Calculated properties

ilmenite-type LiNbO3 in R-3 by WC => theoretical smallest valence-to-conduction band gap at the same k-point 3.948 eV; vs experiment: LiNbO3 (R3c): smallest direct gap 4.3 eV (single crystal, 298 K, direct transition)
CuCo₇ in P4/mmm by SevenNet-l3i5 (machine-learned potential) => bulk modulus 156 GPa
Li₂SnMoO₆ in R3 by PBE => theoretical smallest valence-to-conduction band gap at the same k-point 2.352 eV
CaSnF₄ in P4/nmm by PET-MAD-S 1.6+D3(BJ) (machine-learned potential) => ΔHf -3.3 eV atom⁻¹
Cu2GaInO4 in P-3m1 by PBE+U (remark: doubtful) => mh* (harmonic average over directions) 2.216 mₑ
chalcopyrite AgGaS₂ in I-42d, at a pressure of 1 GPa by PBEsol => volume change -1.329 %
18R-ZnS by PET-OMat-S (machine-learned potential) => ΔHf -0.8 eV atom⁻¹; vs experiment: ZnS (F-43m): formation enthalpy -206 kJ/mol (298 K, thermochemical tables)
Cu6MnO8 in R-3m by PBE (remark: doubtful) => ΔHf -0.7 eV atom⁻¹
SiPdGe in P4/nmm by WC => D(E) averaged from about 0.2 eV below to about 0.2 eV above EF 0.467 states/eV per atom
MnCo₂ in Fd-3m by PBEsol => C44 96.09 GPa, maximum site-projected spin moment 3.345 Bohr magnetons, Hill-averaged Poisson ratio 0.329, speed of sound (longitudinal, polycrystalline) 5.824 km s⁻¹, isotropic aggregate VS 2.940 km s⁻¹, Debye temperature from elastic constants 433.2 K
Ta₄NbC₅ in R-3m by r²SCAN+rVV10 (remark: doubtful: it includes the strain energy of another functional's geometry) => ΔHf -0.7 eV atom⁻¹
SrPbSn₂O₆ in P4/mmm by PBE (remark: without LO-TO splitting) => maximum zone-center phonon frequency (no LO-TO splitting) 703 cm^-1
CaO, at a pressure of 0.5 GPa by PW91 (remark: without LO-TO splitting) => maximum zone-center phonon frequency (no LO-TO splitting) 265 cm^-1; vs experiment: CaO (Fm-3m) at ambient pressure: highest zone-centre phonon 311 cm⁻¹
rhombohedral GeSb₂Te₄ by LAK (remark: doubtful: it includes the strain energy of another functional's geometry) => ΔHf 0.1 eV atom⁻¹; vs experiment: formation enthalpy -79.14 kJ/mol (layered tetradymite-like, 298 K, silver-saturated, extrapolated from 455-505 K, EMF of galvanic cells)
W₂Se₃Te in P3m1, (0001) plane strained biaxially by +2% by GW (G0W0@PBE) => theoretical band-gap energy 1.0 eV
AgGeN in P6₃mc by PBE => V/N 15 Å³ per atom